Calculated properties

compound; space group; case; expt.; theory; remark; cell volume per atom [A^3/atom]
copper gallium oxide (CuGa5O8); F-43m; -; -; MACE-MPA-0 (machine-learned potential); -; 11
BaSrWAlO6; F-43m; -; -; PBEsol; -; 12
Cd2MgAsClI2; Pm; -; -; MACE-MPA-0 (machine-learned potential); -; 36
strontium manganese antimonide (SrMn2Sb2); P-3m1; (0001)-plane biaxial strain: -1%; -; HISS; "not the ground state; doubtful: it relaxed to a cell whose proportions differ from the given one's by over 8%"; 29
wurtzite cadmium telluride; P6_3mc; under uniaxial strain of -0.5% in the [0001] direction; unstrained CdTe (F-43m): volume 34.01 Å³/atom (diffraction); PBEsol; -; 34
Y3PtZn2 intermetallic; P4/mmm; -; -; HSE06; -; 22
ordered Ge0.375Si0.625; R3m; -; -; HSE06; -; 21
ordered SiZr0.5Ti0.5O4; Imm2; -; -; r²SCAN; -; 10
CdHg2ZnS4; Cm; -; -; PBEsol; -; 23
lithium titanium nitride (Li2TiN2); P-3m1; -; -; r²SCAN; -; 9
CaF2-type nickel disilicide; -; (110)-plane biaxial strain: +2.25%; unstrained NiSi2 (Fm-3m): volume 13.17 Å³/atom (diffraction); LDA; -; 13
TlAgGeH6; P312; -; -; PBEsol; -; 12
InGaS2Te; Cc; -; -; PET-OMat-S (machine-learned potential); -; 30
stannite HgCu2SiTe4; -; (110)-plane biaxial strain: +1%; -; PBEsol; -; 28
Na6OTe2; Fm-3m; -; -; r²SCAN; -; 25
Mg6PdIn2 intermetallic; P-62m; -; -; PBEsol; -; 21
HfRuIr6 intermetallic; P4/mmm; -; -; SCAN; -; 14
ordered HfSe1.5Te0.5; Cm; at a pressure of 4 GPa; -; rev-vdW-DF2; -; 24
Ga2InP2As; I-4m2; at a pressure of 1.5 GPa; -; PBEsol; -; 22
Hg3As2I2; C2/m; at a pressure of 2 GPa; -; r2SCAN+D3(BJ); -; 29
Rb2AsBr5; I4mm; -; -; PBEsol; -; 36
TaAl2W6Ti3 intermetallic; Imm2; -; -; EAM (force field); doubtful: it relaxed to a cell whose proportions differ from the given one's by over 8%; 17
Nb6C2ON3; Cm; -; -; PBEsol; -; 11
strontium chromium carbide (SrCr2C2); I4/mmm; -; -; MACE-MPA-0 (machine-learned potential); -; 14
Ca4OS3; Pmn2_1; -; -; r²SCAN; -; 25
ordered MgAs0.5P3.5; P1; (001)-plane biaxial strain: -2%; -; r²SCAN; -; 20
Bi4As2Se3; P-3m1; -; -; HSE06+D3; -; 28
Ir4Bi4Se3S; R3; -; -; PET-OMAD-S (machine-learned potential); -; 20
strontium silver zinc silicide (SrAgZnSi2); I-4m2; -; -; WC; -; 19
ordered Rh2Ga0.5Al0.5Sn; Pmmm; -; -; PBEsol; -; 15
PdPbF6; R-3m; -; -; MS0; -; 13
yttrium oxide; P6_3/mmc; -; Y2O3 (Ia-3): volume 14.87 Å³/atom (diffraction); MS-PBEl; -; 15